Simulation summary

We ran PBE on tetragonal AlInSc2N4 (space group P4/mmm) and found that its cell volume per atom is 11 Å³/atom.
We ran MACE-MPA-0 (machine-learned potential) on PbSe2O5 (space group P21/c) and found that its cell volume per atom is 18 Å³/atom. When it is measured, the volume is 15.58 Å³/atom (295 K, diffraction).
When MnZnSeTe (space group P3m1) is calculated with PET-OMat-S (machine-learned potential) (remark: not the ground state), the cell volume per atom is 22 Å³/atom.
When tetragonal InNiLa2Sb4 (space group P-4m2) is calculated with PET-OMat-S (machine-learned potential), the cell volume per atom is 26 Å³/atom.
We ran PBE on rhombohedral YNaO2 (space group R-3m) and found that its cell volume per atom is 14 Å³/atom. As measured, YNaO2 (C2/c) has a volume of 13.62 Å³/atom (diffraction).
We ran bond-order (force field) on trigonal ZnCdTe2 (space group P3m1) (external pressure of 3 GPa) and found that its cell volume per atom is 29 Å³/atom.
When monoclinic Sn3MoS8 (space group Pm) is calculated with rev-vdW-DF2, the cell volume per atom is 22 Å³/atom.
We ran r2SCAN+rVV10 on Pd3Bi2AlI2 (space group I-4m2) and found that its cell volume per atom is 25 Å³/atom.
When Rb2Au2I3Cl3 (space group Fmm2) is calculated with PET-MAD-S 1.6+D3(BJ) (machine-learned potential), the cell volume per atom is 34 Å³/atom.
We ran PBE on Nb4CNS2 (space group P-3m1) and found that its cell volume per atom is 14 Å³/atom.
We ran spline MEAM (force field) on open-framework Si (Si24) (space group Cmcm) and found that its cell volume per atom is 21 Å³/atom. In experiments on Si (Fd-3m), the volume is 20.02 Å³/atom (300 K, diffraction).
When Ge2Y2Te5 (space group P-3m1) (+1.5% biaxial strain in the (0001) plane) is calculated with LDA, the cell volume per atom is 30 Å³/atom.
We ran PBEsol on HfTi2VO8 (space group Pmmm) (-3% uniaxial strain along [001]) and found that its cell volume per atom is 10 Å³/atom.
When Hg2SeTe (space group P3m1) (-2.4% uniaxial strain along [11-20]) is calculated with PET-OMAD-S (machine-learned potential), the cell volume per atom is 31 Å³/atom.
We ran rVV10 on orthorhombic GaBNP (space group Amm2) and found that its cell volume per atom is 16 Å³/atom.
We ran PBEsol on orthorhombic TiSO5 (space group Pnma) and found that its cell volume per atom is 14 Å³/atom. Measurements on TiSO5 (Pnma) find a volume of 12.95 Å³/atom (298 K, diffraction).